DFT-r2SCAN run on ZrV₂ in P6/mmm, no. 191 (remark: doubtful) finished: Fermi-surface average of vF = 2.644 10⁵ m/s
DFT (LDA) run on SrPd₂AsP₃ in Imm2, no. 44, +0.8% equibiaxial strain in (010) finished: mean density of states in a window of roughly ±0.2 eV centred on EF = 0.212 states/eV per atom, E_strain = 1.453 meV atom⁻¹, avg. in-plane stress (+ = tension) = 1.385 GPa
DFT-r2SCAN run on SiGe₂C in P3m1, no. 156 (remark: doubtful: it includes the strain energy of another functional's geometry) finished: E_f = 0.98 eV/atom
PET-OMAD-S (machine-learned potential) run on LaBi in P4/mmm, at 4.5 GPa finished: average volume per atom = 29.1 Å^3/atom
DFT-HSE06 run on Co₈Ni in I4/mmm, no. 139 finished: total magnetic moment per atom = 1.79 Bohr magnetons per atom
v2-sregTM run on EuZnSbF in P4/nmm, no. 129 finished: total magnetic moment per atom = 1.74 Bohr magnetons per atom
DFT-r2SCAN run on strontium zincate (SrZnO₂) in R3̄m, no. 166, +2% equibiaxial strain in (101̄0) finished: hole conductivity effective mass (directional harmonic mean) = 1.406 m0, E_strain = 6.300 meV atom⁻¹, avg. in-plane stress (+ = tension) = 2.760 GPa
MEAM (force field) run on VCo₃ in P6₃/mmc, no. 194, +3% equibiaxial strain in (0001) finished: E_strain = 17.27 meV atom⁻¹, avg. in-plane stress (+ = tension) = 7.825 GPa
SOGGA run on Hf₂TiSe₆ in C2/m, no. 12 finished: mean density of states in a window of roughly ±0.2 eV centred on EF = 0.140 states/eV per atom
rev-vdW-DF2 run on molybdenum(IV) selenide (MoSe₂) in R3̄m, no. 166 finished: computed Eg = 0.00 eV [observed: MoSe2 (2H, P63/mmc): band gap = 1.1 eV (indirect)]
DSH run on C₁₀H₁₂O₈ in P1̄, no. 2, under 3 GPa pressure finished: computed Eg = 6.73 eV
DD-RSH-CAM run on C₂₈H₃₀O₂S₂ in P1̄, no. 2, under 1 GPa pressure finished: computed minimum direct band gap = 2.522 eV
SCAN+rVV10 run on Ag₅Zn₄Al in P4/mmm, no. 123 finished: mean density of states in a window of roughly ±0.2 eV centred on EF = 0.226 states/eV per atom
DFT-PBEsol run on Ba₃ZrTi₂O₉ in Amm2, no. 38, +1% equibiaxial strain in (001), other strain components zero (remark: doubtful) finished: hole conductivity effective mass (directional harmonic mean) = 1.369 m0
DFT-r2SCAN run on BaSn in P4/mmm, no. 123 finished: average volume per atom = 36.5 Å^3/atom [observed: BaSn (Cmcm): volume = 38.53 Å³/atom (diffraction)]
M06-2X run on chalcopyrite magnesium germanium diarsenide finished: optical absorption threshold at 10 per micron = 4.461 eV, optical reflectance for 589 nm light = 21.09 %, index of refraction n for 589 nm light = 2.698, extinction coefficient at 589 nm = 0.000, index of refraction n for 193 nm light = 3.304, extinction coefficient at 193 nm = 1.858